Computed values

compound & space group & system & theory & remark & result & experiment \\
\hline
SiC & P3m1, no. 156 & Bi_Si (site 3 of 5), substituted fraction x = 1/20 & rSCAN & - & theoretical widest gap near the Fermi level 1.974 eV; theoretical gap between filled and empty levels 0.000 eV & undoped SiC (α, P63mc): band gap = 3.03 eV (0 K, indirect) \\
SnMg2SiN4 & C2, no. 5 & - & SCAN & - & theoretical widest gap near the Fermi level 2.487 eV; theoretical gap between filled and empty levels 2.487 eV & - \\
Li3PS2Se2 & C2 & neutral Li vacancy (site 1 of 2), 32-atom cell & HSE06@PBE & - & theoretical widest gap near the Fermi level 1.944 eV; theoretical gap between filled and empty levels 1.041 eV; net spin moment of the cell 1 μB; largest spin moment on one atom 0.168 μB & - \\
α-cristobalite SiO2 & P41212 & neutral O vacancy, 24-atom cell & HSE06@PBE & - & theoretical widest gap near the Fermi level 7.090 eV; theoretical gap between filled and empty levels 7.090 eV & undoped SiO2 (phase not stated): band gap = 9.0 eV (300 K) \\
Ga3Al4As7 & Cm & neutral As vacancy (site 7 of 7), 42-atom cell & LDA & - & theoretical widest gap near the Fermi level 0.327 eV; theoretical gap between filled and empty levels 0.000 eV & - \\
Al5P3As2 & R3m, no. 160 & Sb_As (site 1 of 2), substituted fraction x = 1/6 & revPBE+D3(BJ) & - & theoretical widest gap near the Fermi level 1.104 eV; theoretical gap between filled and empty levels 1.104 eV & - \\
AlSb & P3m1, no. 156 & neutral V_Al, 36-atom simulation cell, +1% equibiaxial strain parallel to (0001) & HSEsol & doubtful & theoretical widest gap near the Fermi level 0.633 eV; net spin moment of the cell 3 μB & undoped AlSb (sphalerite, F-43m): band gap = 1.6 eV (298 K) \\
SiSn & Imm2, no. 44 & - & mBJ & - & theoretical widest gap near the Fermi level 0.203 eV; theoretical gap between filled and empty levels 0.203 eV & - \\
Ga7P5As2 & Cm, no. 8 & Ge_P (site 5 of 5), substituted fraction x = 1/15 & r2SCAN+D3(BJ) & - & theoretical widest gap near the Fermi level 1.286 eV; theoretical gap between filled and empty levels 0.000 eV & - \\
LiNbO3-type TaLiO3 & - & neutral V_O, 40-atom simulation cell & HSE06@PBE & - & theoretical widest gap near the Fermi level 3.925 eV; theoretical gap between filled and empty levels 1.443 eV & undoped TaLiO3 (R3c): band gap = 4.7 eV \\
TiHfGe2O8 & Immm, no. 71 & neutral Hf_Ge, 36-atom simulation cell & PBE0 & - & theoretical widest gap near the Fermi level 4.207 eV; theoretical gap between filled and empty levels 4.207 eV & - \\
elpasolite Rb2NaYF6 & Fm-3m & - & PBEsol & - & theoretical widest gap near the Fermi level 6.618 eV; theoretical gap between filled and empty levels 6.618 eV & - \\
CdO & Fm-3m, no. 225 & - & HSE06 & - & theoretical widest gap near the Fermi level 0.902 eV; theoretical gap between filled and empty levels 0.902 eV & band gap = 0.8 eV \\
Mg4TeSe3 & P-43m, no. 215 & - & r2SCAN0 & - & theoretical widest gap near the Fermi level 4.006 eV; theoretical gap between filled and empty levels 4.006 eV & - \\
Ge3Si3N8 & P-6, no. 174 & - & r2SCAN+D3(BJ) & - & theoretical widest gap near the Fermi level 3.572 eV; theoretical gap between filled and empty levels 3.572 eV & - \\
In3P2As & Imm2, no. 44 & neutral P_In (next to 1 As and 3 P), 30-atom simulation cell & HSEsol & - & theoretical widest gap near the Fermi level 0.592 eV; theoretical gap between filled and empty levels 0.592 eV & - \\
Pb5SSe4 & C2/m, no. 12 & - & r²SCAN & - & theoretical widest gap near the Fermi level 0.667 eV; theoretical gap between filled and empty levels 0.667 eV & - \\
HfSnS2Se2 & P3m1 & - & LDA+U & - & theoretical widest gap near the Fermi level 0.410 eV; theoretical gap between filled and empty levels 0.410 eV & - \\
GaIn3Se2S2 & P3m1, no. 156 & - & PBEsol+D3(BJ) & - & theoretical widest gap near the Fermi level 0.491 eV; theoretical gap between filled and empty levels 0.491 eV & - \\
AlScN2 & P3m1, no. 156 & - & PBEsol & - & theoretical widest gap near the Fermi level 3.140 eV; theoretical gap between filled and empty levels 3.140 eV & - \\
Al2GaIn2N5 & R3m, no. 160 & C_N (next to 3 Ga and 1 In), substituted fraction x = 1/15 & LDA & - & theoretical widest gap near the Fermi level 1.002 eV; theoretical gap between filled and empty levels 0.000 eV & - \\
Ca4Te3Se & Pm-3m, no. 221 & Bi_Ca (next to 2 Se and 4 Te), Bi doping level: 25% & PBE+D3 & - & theoretical widest gap near the Fermi level 0.469 eV; theoretical gap between filled and empty levels 0.000 eV & - \\